DFT results

| Formula | Symmetry | System | Theory | Remark | Calculated VBM–CBM gap [eV] | experiment |
|---|---|---|---|---|---|---|
| ZrSiO4 | P-42_1m | constrained to the GeSiO4 lattice | DFT-PBEsol | - | 2.85 | unstrained ZrSiO4 (I41/amd): band gap = 7.1 eV (estimate from synchrotron-excited luminescence spectra) |
| Sc3InAl2N6 | C2 | - | PBE0 | - | 3.26 | - |
| Ba2LaRuO6 | R-3 | at 5 GPa | PBE0@PBE | - | 2.88 | - |
| Ru2Rh | C2/c | uniaxial ε_[001] = +2.4%, ε⊥ = 0 | rVV10 | - | 0.00 | - |
| NbP | I41md | +1.6% uniaxial strain along [110], other dimensions held | DFT-PBEsol | - | 0.00 | unstrained NbP (I41md): band gap = 0 eV (a metal, no gap) |
| MoMnB8 | P2/m | - | WC | - | 0.00 | - |
| FeCoPt3Ni3 | P-4m2 | - | DFT (LDA) | - | 0.00 | - |
| SnSSe | C2 | I212121 order | DFT-HSE06 | - | 2.58 | SnSSe (alloy, P-3m1): band gap = 1.59 eV (nanostructure, diffuse reflectance) |
| Mg5ZnO6 | C2/m | +3% shear strain between [001] and [010] | PBEsol+U | - | 3.96 | - |
| InGaAlN3 | P3m1 | +3.6% uniaxial strain along [11-20] | HSE06@PBE | - | 1.78 | - |
| raspite-type PbWO4 | - | -0.5% strain applied along the [100] axis | DFT-HSE06 | - | 3.60 | unstrained PbWO4 (P21/c): optical gap = 3.75 eV (6 K, exciton band from reflectance with Kramers-Kronig analysis) |
| Mg2SiO4 | Fd-3m | [001], [110] shear strain component = +5.4% | HSE06+D3(BJ) | - | 6.38 | unstrained Mg2SiO4 (forsterite, Pnma): band gap = 8.4 eV (single crystal) |
| Ge3Hf3N8 | P-6 | - | HSE06@PBE | - | 2.75 | - |
| CrTe2 | Pa-3 | non-spin-polarized | LAK | - | 0.00 | - |
| CdZnSe2 | P6_3mc | constrained to the HgZnSe2 lattice | DFT-PBEsol | - | 0.59 | unstrained CdZnSe2 (alloy, F-43m): band gap = 2.1 eV (experimental value quoted from Adachi's 2009 compilation) |
| Ga2CS | R3m | - | DFT-PBE | - | 0.85 | - |
| ZrSSe | P3m1 | constrained to the SnSSe lattice | DFT-HSE06 | - | 1.30 | unstrained ZrSSe (alloy, P-3m1): band gap = 1.32 eV (optical absorption) |
| Ti4Si3Ge | Pmmm | - | optB88-vdW | - | 0.00 | - |
| GeSi2 | I-4m2 | under biaxial strain of -0.5% in the (001) plane | DFT-HSE06 | - | 1.10 | - |
| orthorhombic tridymite (SiO2) | C222_1 | - | HSE06@PBE | - | 7.41 | SiO2 (phase not stated): band gap = 9.0 eV (indirect) |
| ZrO2 | P42/nmc | - | DFT-r2SCAN | - | 4.66 | band gap = 5.8 eV (tetragonal) |
| In3Ga5Se6S2 | P3m1 | under biaxial strain of -1% in the (0001) plane | r2SCAN+D4 | - | 1.43 | - |
| Ru4GeSi3 | R3 | +2.4% biaxial strain in the (11-20) plane | DFT-PBEsol | doubtful: the gap is so narrow that the bands may be crossed or inverted | 0.06 | - |
| HfTa2NbN4 | P-6m2 | under biaxial strain of +3.6% in the (0001) plane | DFT-PBE | - | 0.00 | - |